CdGa4Sb4S [R3m] (temperature: 300) was studied in HSE06 hybrid DFT, where its lattice thermal cond. κ_latt ∥ c (T = 300 K, HSE06, Boltzmann eq.) equals 9.04 W m-1 K-1.
YBiTe₃ [R3m] (temperature: 300) was studied in HSE06+D3, where its lattice thermal cond. κ_latt ∥ c (T = 300 K, HSE06, Boltzmann eq.) equals 1.80 W m-1 K-1.
Within HSE06 hybrid DFT, Ba2InTaO6 [Fm-3m] (temperature: 300) is found to have a lattice thermal cond. κ_latt ∥ c (T = 300 K, HSE06, Boltzmann eq.) of 5.59 W m-1 K-1.
Within HSE06 hybrid DFT, Ag₂CdSiTe₄ [I4̄2m] (temperature: 300) is found to have a lattice thermal cond. κ_latt ∥ c (T = 300 K, HSE06, Boltzmann eq.) of 1.12 W m-1 K-1.
Within HSE06 hybrid DFT, Cd₂ZnSe₂S [Imm2] (temperature: 300) is found to have a lattice thermal cond. κ_latt ∥ c (T = 300 K, HSE06, Boltzmann eq.) of 7.75 W m-1 K-1.
Within HSE06 hybrid DFT, MgHg₂Se₃ [Imm2] (temperature: 300) is found to have a lattice thermal cond. κ_latt ∥ c (T = 300 K, HSE06, Boltzmann eq.) of 1.25 W m-1 K-1.
Ca₃Se₂S [Cc] (temperature: 300) was studied in HSE06 hybrid DFT, where its lattice thermal cond. κ_latt ∥ c (T = 300 K, HSE06, Boltzmann eq.) equals 4.13 W m-1 K-1.
Within HSE06 hybrid DFT, Mg₂ZnP₂ [P3m1] (temperature: 300) is found to have a lattice thermal cond. κ_latt ∥ c (T = 300 K, HSE06, Boltzmann eq.) of 1.45 W m-1 K-1.
Within HSE06 hybrid DFT, CdSb-type ZnAs (temperature: 300) is found to have a lattice thermal cond. κ_latt ∥ c (T = 300 K, HSE06, Boltzmann eq.) of 3.45 W m-1 K-1. As measured, it has a thermal conductivity of 2 W/(m K) (295 K, total conductivity measured at 2-400 K).
MgHg₂CdTe₄ [I4̄2m] (temperature: 300) was studied in HSE06 hybrid DFT, where its lattice thermal cond. κ_latt ∥ c (T = 300 K, HSE06, Boltzmann eq.) equals 1.06 W m-1 K-1.
Within HSE06+D3, beta-InSe [P63/mmc] (temperature: 300) is found to have a lattice thermal cond. κ_latt ∥ c (T = 300 K, HSE06, Boltzmann eq.) of 2.10 W m-1 K-1. In experiments on InSe (γ, R3m), the thermal conductivity is 0.76 W/(m K) (along c).
ZnGaAsS [R3m] (temperature: 300) was studied in HSE06 hybrid DFT, where its lattice thermal cond. κ_latt ∥ c (T = 300 K, HSE06, Boltzmann eq.) equals 19.62 W m-1 K-1.
Within HSE06+D3, LuBiTe₃ [R3m] (temperature: 300) is found to have a lattice thermal cond. κ_latt ∥ c (T = 300 K, HSE06, Boltzmann eq.) of 1.77 W m-1 K-1.
Within HSE06 hybrid DFT, CaSc₂Te₄ [P2/m] (temperature: 300) is found to have a lattice thermal cond. κ_latt ∥ c (T = 300 K, HSE06, Boltzmann eq.) of 2.53 W m-1 K-1.
AgCdInSe₃ [Cm] (temperature: 300) was studied in HSE06 hybrid DFT, where its lattice thermal cond. κ_latt ∥ c (T = 300 K, HSE06, Boltzmann eq.) equals 1.90 W m-1 K-1.
Within HSE06 hybrid DFT, Cd₅OS₄ [I4̄m2] (temperature: 300) is found to have a lattice thermal cond. κ_latt ∥ c (T = 300 K, HSE06, Boltzmann eq.) of 6.20 W m-1 K-1.
Within HSE06+D3, InOBr [Pmmn] (temperature: 300) is found to have a lattice thermal cond. κ_latt ∥ c (T = 300 K, HSE06, Boltzmann eq.) of 0.81 W m-1 K-1.
Within HSE06 hybrid DFT, SrMg₅O₆ [C2/m] (temperature: 300) is found to have a lattice thermal cond. κ_latt ∥ c (T = 300 K, HSE06, Boltzmann eq.) of 4.00 W m-1 K-1.
Ag₂In₂TeS₃ [C2] (temperature: 300) was studied in HSE06 hybrid DFT, where its lattice thermal cond. κ_latt ∥ c (T = 300 K, HSE06, Boltzmann eq.) equals 1.34 W m-1 K-1.
Mg4Te3Se [P-4m2] (temperature: 300) was studied in HSE06 hybrid DFT, where its lattice thermal cond. κ_latt ∥ c (T = 300 K, HSE06, Boltzmann eq.) equals 9.97 W m-1 K-1.